DFT results

Ga3AlPBi2As in Pmm2
functional: r2SCAN
ρ_calc: 5.978 g cm⁻³
average nearest-neighbor distance: 2.518 Å
length of lattice vector a: 4.194 Å
b-axis lattice constant: 8.395 Å
cell length c: 5.995 Å
mean bond length at the As site for 4-fold coordination: 2.520 Å

tetragonal Cd2TeSe in #115
functional: LDA
directional harmonic mean hole mass ⟨1/mh*⟩⁻¹: 0.106 mₑ
Hill-averaged shear modulus GH: 15.31 GPa
VRH-averaged elastic modulus E: 41.80 GPa
highest Γ-point phonon frequency of the simulation cell: 181.5 cm⁻¹
ΔH_mix relative to CdTe (F-43m) and CdSe (F-43m): 14.25 meV per atom
Poisson's ratio (Hill): 0.365

Ta4V3 in P6/mmm
functional: SevenNet-l3i5 (machine-learned potential)
formation enthalpy: -0.08 eV/atom

triclinic AgAuN4Te2 in #2, +1.5% [010] uniaxial strain
functional: rVV10
volume per atom: 26.5 Å³/atom

tetragonal La2MgCd in #123
functional: TM
formation enthalpy: -0.21 eV/atom

orthorhombic BaCu2VS4 in #23
functional: WC
total magnetic moment per atom: 0.12 μB per atom

SrInGeH in P3m1
functional: PBEsol
remark: doubtful
ε∞ (isotropic average): 17.02
orientationally averaged refractive index in the long-wavelength limit: 4.125

trigonal Ce2N2Se in #164
functional: HSE06
formation enthalpy: -1.92 eV/atom

monoclinic MgLa2TiO6 in #12, -1.2% [001] uniaxial strain
functional: r2SCAN
remark: without LO-TO splitting
ω_max(Γ): 734 cm⁻¹
expt.: unstrained MgLa2TiO6 (P21/c): highest zone-centre phonon 722.2 cm⁻¹ (powder, Raman)

TaAgAl in Imma
functional: PBEsol
N(E) within ~0.2 eV of EF: 0.499 states/eV per atom

trigonal Ba2ZnF6 in #164, +1.5% [0001] uniaxial strain
functional: PBEsol
E_strain: 0.792 meV per atom
uniaxial stress σ (positive in tension): 1.179 GPa

tetragonal Ti4FeNi in #123
functional: EAM (force field)
second-order elastic constant C44: 84.31 GPa
Poisson's ratio (Hill): 0.363
speed of sound (longitudinal, polycrystalline): 5.543 km/s
polycrystalline shear wave velocity: 2.569 km/s
θD from elastic constants: 347.5 K